First-principles data

crystal	symmetry	case	theory	result	measured
Re8CuAl5	P4mm	-	r²SCAN	rigidity modulus 144 GPa; E 364 GPa	-
Li3SnSb3Te7	R3	-	r²SCAN	net magnetization 0.0 μ_B/atom	-
LiAl3SiAs2	P3m1	temperature: 300, carriers: holes, doping: 19	r²SCAN	effective energy of the polar optical phonons 45 meV; longitudinal (P-wave) modulus fed into AMSET 137 GPa	-
CsV2O5	P21/c	temperature: 300	Boltzmann equation in PET-OMat, on a structure that the potential relaxed and DFT didn't	mean relative phonon linewidth at room temperature (BTE, machine-learning potential) 14.98 %	-
Bi2Ir2O7	Fd-3m	-	r²SCAN	bulk modulus K 205 GPa	-
Au2HgAsP	Cmc21	-	r²SCAN+rVV10	computed direct band gap 0.14 eV	-
stannite Cu2CdSiTe4	I-42m	-	HSE06+D3	net magnetization 0.0 μ_B/atom	-
CsCl-type MgRh	Pm-3m	-	r²SCAN	atomic volume 15 Å³ per atom	volume = 14.88 Å³/atom (diffraction)
BiMgZnAlTe2	P3m1	-	r²SCAN+rVV10	computed band gap 0.9 eV	-
Sc2Mg7N	P-3m1	-	r²SCAN	bulk modulus K 52 GPa	-
TiVO4	Cmmm	-	GGA-PBEsol	maximum local moment m_max 0.73 μB; saturation magnetic polarisation Js 0.19 T; unsigned degree of spin polarisation at EF 100 %; E(lowest non-FM order) − E(FM) 22 meV per magnetic atom	-
molybdenum sesquioxide(0001)	R-3c	-	r²SCAN	surface energy σ 3.3 J/m2	-
Zn2NF	Pna21	-	r²SCAN, of the electrons alone, at long wavelengths	birefringence magnitude 0.053; refractive index 1.839	-
La2O2(O2)	C2/m	-	r²SCAN	volumetric mass density 6.10 g/cm3; energy above the lowest-energy combination of other phases -67 meV atom⁻¹; cohesion energy 6.35 eV per atom	-
HfGeSi	Cmcm	-	r²SCAN+rVV10	volumetric mass density 9.15 g/cm3; energy above the lowest-energy combination of other phases 44 meV atom⁻¹; cohesion energy 5.73 eV per atom; DOS(EF) 0.23 per eV per atom	-
Si31C33	P3m1	-	r²SCAN	atomic volume 10 Å³ per atom	-